Calculated properties

Calculations on FeTlF₆ (space group R3̄, #148) with PBE0 yield a computed band gap of 5.04 eV.

Calculations on AlNaK₂F₆ (space group Fm3̄m, #225) with DD-RSH-CAM yield a computed band gap of 14.28 eV.

With optB88-vdW, we obtain for α-GeTe (space group R3m, #160) a computed band gap of 0.62 eV. When it is measured, the optical gap is 0.8 eV (crystalline, approximate absorption edge, probably Burstein-shifted above the true gap).

With r2SCAN meta-GGA, we obtain for TlRbCl₂ (space group Fm3̄m, #225) a computed band gap of 4.30 eV.

With r2SCAN meta-GGA, we obtain for NbInF₆ (space group R3̄, #148) a computed band gap of 3.07 eV.

Calculations on C₅H₈N₂BrCl (space group Cmcm, #63) with r²SCAN+D4 yield a computed band gap of 4.03 eV.

With HSE06 hybrid DFT, we obtain for diaspore-type GaO₂H a computed band gap of 5.57 eV. In the lab, GaO2H (α, Pnma) shows an optical gap of 5.27 eV (direct allowed transition, sol-gel dip-coated film on quartz, UV-VIS absorption).

With DFT (PBE), we obtain for CeVO4 (space group I41/amd) a computed band gap of 0.00 eV. When CeVO4 (I41/amd) is measured, the band gap is 1.8 eV (powder, diffuse reflectance).